Simulation summary

DFT (PBEsol) run on RbInO₂ (R3̄m) (remark: without LO-TO splitting) finished: highest Γ-point phonon frequency = 464 cm^-1
r2SCAN meta-GGA run on RbHS (Cmcm), 3 GPa, Ama2 starting geometry finished: enthalpy relative to the Cmcm phase = 0.000 meV atom⁻¹
r2SCAN meta-GGA run on ordered In₀.₂₅Al₀.₇₅Sb (I4̄2m), +2% (100) biaxial strain finished: wavenumber of the lowest-lying optical phonon at the Brillouin zone centre (negative if imaginary) = 61.29 cm^-1
MACE-MPA-0 (machine-learned potential) run on FeNi₅ (Cmmm) finished: GH = 96.88 GPa, Young's modulus (Voigt–Reuss–Hill average) = 251.1 GPa, ν_VRH = 0.296, polycrystalline longitudinal sound velocity = 6.189 km/s, polycrystalline shear wave velocity = 3.333 km/s, elastic Debye temperature θD = 496.8 K
r2SCAN meta-GGA run on CsPbCO₃F (P6̄m2) finished: cell volume per atom = 18 A^3/atom; vs measured: volume 18.35 Å³/atom (293 K, diffraction)
r2SCAN meta-GGA run on NbMnRuIr (F4̄3m), +1% biaxial strain parallel to (111), zero out-of-plane strain finished: electronic DOS in a window of about ±0.2 eV centered on the Fermi energy = 0.179 states/eV per atom, average vF = 4.959 10⁵ m/s, spin polarization around the Fermi energy = 1.57 %, largest single-site spin moment (m_max) = 4.075 Bohr magnetons, strain energy per atom = 5.115 meV atom⁻¹, average in-plane normal stress (+ tensile, − compressive) = 5.311 GPa
r2SCAN meta-GGA run on AsOF (R-3m) finished: calculated minimum direct band gap = 3.776 eV
r2SCAN meta-GGA run on SiGe (R3m) finished: cell volume per atom = 21 A^3/atom